DFT results

monoclinic TaNb$_{2}$P$_{3}$ [P2/m] by PBE (remark: doubtful: it includes the strain energy of another functional's geometry) -> enthalpy of formation -0.61 eV per atom
HfZr3Si3Ge [Pm] by MACE-MPA-0 (machine-learned potential) -> enthalpy of formation -0.88 eV per atom
rhombohedral As$_{2}$SeTe$_{2}$ [R$\bar{3}$m] by MS2 (remark: doubtful: it includes the strain energy of another functional's geometry) -> enthalpy of formation -0.04 eV per atom
trigonal Re$_{4}$SeTe$_{7}$ [P3m1] by LDA -> enthalpy of formation 0.29 eV per atom
tetragonal Ta$_{2}$CrB$_{2}$ [P4/mbm] by PBE -> enthalpy of formation -0.70 eV per atom
Heusler Co2MnSi [Fm-3m] by PBEsol -> enthalpy of formation -0.45 eV per atom [observed: formation enthalpy -169.6 kJ/mol (powder, 298 K, high-temperature direct synthesis calorimetry)]
tetragonal LiCuF$_{2}$ [P4/mmm] by PBE -> enthalpy of formation -1.78 eV per atom
tetragonal HfZrNb$_{2}$O$_{8}$ [P422] by SevenNet-l3i5 (machine-learned potential) -> enthalpy of formation -2.83 eV per atom
hexagonal Ti$_{3}$GeS$_{4}$O [P$\bar{6}$m2] by LAK (remark: doubtful: it includes the strain energy of another functional's geometry) -> enthalpy of formation -1.05 eV per atom
hexagonal K$_{3}$V$_{2}$F$_{9}$ [P$\bar{6}$2c] by PBE+U -> enthalpy of formation -3.18 eV per atom
α-aluminum oxide by rSCAN (remark: doubtful: it includes the strain energy of another functional's geometry) -> enthalpy of formation -3.40 eV per atom [observed: formation enthalpy -399.09 kcal/mol (corundum (α), 298 K)]
monoclinic Na$_{2}$MoO$_{3}$ [C2/m] by r2SCAN -> enthalpy of formation -2.00 eV per atom
Eu2PrGa4Al7 [Immm] by PBE+U -> enthalpy of formation -0.36 eV per atom
trigonal Y$_{3}$Si$_{2}$Cl [P$\bar{3}$m1] by LDA (remark: doubtful: it includes the strain energy of another functional's geometry) -> enthalpy of formation -1.08 eV per atom
cubic Mo$_{3}$Co [Pm$\bar{3}$n] by PET-OMat-S (machine-learned potential) -> enthalpy of formation 0.06 eV per atom
rhombohedral Mn$_{2}$Pt$_{2}$SnSb [R3m] by PET-OMat-S (machine-learned potential) -> enthalpy of formation -0.38 eV per atom
Ba2 O6 Ru1 Sn1 [Fm-3m] by PBEsol -> enthalpy of formation -2.02 eV per atom
Zr4S2Se3Te3 [P3m1] by r2SCAN+rVV10+SOC (remark: doubtful: it includes the strain energy of another functional's geometry) -> enthalpy of formation -1.28 eV per atom
orthorhombic Ta$_{2}$WMoC$_{4}$ [Amm2] by RPBE (remark: doubtful: it includes the strain energy of another functional's geometry) -> enthalpy of formation -0.21 eV per atom
NaAgSe [I4/mmm] by MACE-MPA-0 (machine-learned potential) -> enthalpy of formation -0.60 eV per atom
orthorhombic TiNbAl$_{2}$ [Pmmm] by PBE -> enthalpy of formation -0.36 eV per atom
LuTaO4 [P-4m2] by r2SCAN -> enthalpy of formation -3.33 eV per atom
SnSiO3 [P2/c] by PBEsol -> enthalpy of formation -2.18 eV per atom
cubic AgAu$_{2}$Sn [F$\bar{4}$3m] by PBE -> enthalpy of formation -0.03 eV per atom
monoclinic Ni$_{4}$Au$_{2}$Ge$_{7}$ [C2/m] by PBE -> enthalpy of formation -0.18 eV per atom
Bi2MnFeO6 [R3] by LDA (remark: doubtful: it includes the strain energy of another functional's geometry) -> enthalpy of formation -1.62 eV per atom
orthorhombic Pt$_{3}$NiSi$_{4}$ [Pmc2$_{1}$] by r2SCAN+rVV10 (remark: doubtful: it includes the strain energy of another functional's geometry) -> enthalpy of formation -0.64 eV per atom
orthorhombic Si$_{3}$C$_{2}$Ge [Cmc2$_{1}$] by PBEsol -> enthalpy of formation 0.09 eV per atom
rhombohedral AlBNSb [R3m] by LAK (remark: doubtful: it includes the strain energy of another functional's geometry) -> enthalpy of formation 0.15 eV per atom
trigonal PbZnSSe [P3m1] by LDA -> enthalpy of formation -0.44 eV per atom
trigonal Y$_{2}$NAs [P3m1] by PBEsol -> enthalpy of formation -1.13 eV per atom
rhombohedral BiGaAsSb [R3m] by PBE -> enthalpy of formation 0.08 eV per atom